Simulation summary

Task: estimate the PBEsol result for Pd3In (space group Pm-3m) (remark: without LO-TO splitting).
Answer: highest Γ-point phonon frequency 205 cm⁻¹

Q: What does PET-OMAD-S (machine-learned potential) give for Sr₂PdGa₃ (space group #25)?
A: The ΔEf is -0.58 eV atom⁻¹.

Task: estimate the PBEsol result for K2TlPO4 (space group I-42m).
Answer: calculated smallest valence-to-conduction band gap at the same k-point 3.518 eV

Q: What does r²SCAN+SOC give for Zn₂HgBiI₃ (space group #6) (remark: doubtful: so small a gap may close between the k-points)?
A: The calculated electronic band gap is 0.06 eV.

Q: What does r²SCAN give for AgAu₅Cd₂ (space group #139)?
A: The density ρ is 15.19 g/cm3, the ⟨dNN⟩ is 2.935 Å, the cell parameter a is 5.909 Å, the c is 8.248 Å and the mean distance between the cadmium site and the 12 closest atoms is 2.942 Å.

Task: estimate the HSE12 result for CdBe₃S₄ (space group #160) (pressure: 0.5 GPa).
Answer: calculated electronic band gap 3.20 eV

Task: estimate the HSE06 result for Ca2AlF8 (space group C2/m) (+1.5% shear strain between [100] and [010]) (remark: without LO-TO splitting).
Answer: highest Γ-point phonon frequency 586 cm⁻¹

Task: estimate the TM result for LiGaC (space group #216).
Answer: average volume per atom 10.0 Å³/atom

Q: What does WC give for CsRbHgTe (space group #216)?
A: The ΔEf is -0.73 eV atom⁻¹.

Q: What does OFR2 give for Mg2TiPb (space group C2/m)?
A: The average volume per atom is 20.1 Å³/atom.

Q: What does rVV10 give for PtPdTe₃S (space group #156)?
A: The electronic density of states near the Fermi level (within about 0.2 eV) is 0.512 states/eV per atom, the Voigt–Reuss–Hill shear modulus is 25.30 GPa, the Young's modulus (Voigt–Reuss–Hill average) is 66.20 GPa, the single-crystal elastic constant C11 is 123.8 GPa, the single-crystal elastic constant C12 is 48.77 GPa and the single-crystal elastic constant C13 is 37.81 GPa.

Task: estimate the PET-MAD-S 1.6 (machine-learned potential) result for BaLaAg₂Sb₂ (space group #164).
Answer: Voigt–Reuss–Hill shear modulus 24.56 GPa, Young's modulus (Voigt–Reuss–Hill average) 62.90 GPa, single-crystal elastic constant C11 93.71 GPa, single-crystal elastic constant C12 36.45 GPa, single-crystal elastic constant C13 33.02 GPa and single-crystal elastic constant C33 54.70 GPa

Q: What does r²SCAN give for ordered Hf₀.₇₅Zr₀.₂₅C (space group #221)?
A: The ΔEf is -1.12 eV atom⁻¹.

Q: What does r²SCAN give for BiPS₂I₂ (space group #6)?
A: The average high-frequency dielectric constant is 9.168 and the orientationally averaged refractive index in the long-wavelength limit is 3.028.

Task: estimate the r²SCAN result for Si5Sn (space group P3m1).
Answer: density ρ 3.207 g/cm3, ⟨dNN⟩ 2.388 Å, cell parameter a 3.978 Å, c 9.788 Å and mean distance between the tin site and the 4 closest atoms 2.532 Å

Task: estimate the rev-vdW-DF2 result for ordered Cd₀.₂₅Hg₀.₅Zn₀.₂₅Te (space group #160) (remark: doubtful: it includes the strain energy of another functional's geometry).
Answer: ΔEf -0.22 eV atom⁻¹

Task: estimate the PET-MAD-S 1.6 (machine-learned potential) result for Ca₂AuN (space group #166).
Answer: lowest Γ-point phonon frequency excluding acoustic modes (imaginary reported as negative) 74.52 cm⁻¹

Task: estimate the HSE06 result for Pd₂Ge (space group #129).
Answer: average volume per atom 15.4 Å³/atom

Task: estimate the r²SCAN result for Ga₂AlPSb₂ (space group #156).
Answer: electronic density of states near the Fermi level (within about 0.2 eV) 0.027 states/eV per atom

Q: What does PBEsol give for Nb₅Ni (space group #65) (biaxial ε∥ = -1%, (001) plane)?
A: The lowest Γ-point phonon frequency excluding acoustic modes (imaginary reported as negative) is 100.2 cm⁻¹.

Q: What does MACE-MPA-0 (machine-learned potential) give for Zr2Hf3Ir (space group R-3m)?
A: The average volume per atom is 21.1 Å³/atom.

Task: estimate the rVV10 result for 1T-NbSe2 (space group P-3m1) (-0.75% uniaxial strain along [1-100]).
Answer: average volume per atom 22.6 Å³/atom
Measurements on unstrained NbSe2 (P-6m2) find a volume of 21.56 Å³/atom (diffraction).

Q: What does rMGGAC give for NaPSe₂ (space group #166) (fixed NaAsSe₂ cell)?
A: The calculated electronic band gap is 0.76 eV.

Task: estimate the r²SCAN result for CaMgHf2O6 (space group Imm2).
Answer: static εr 28.1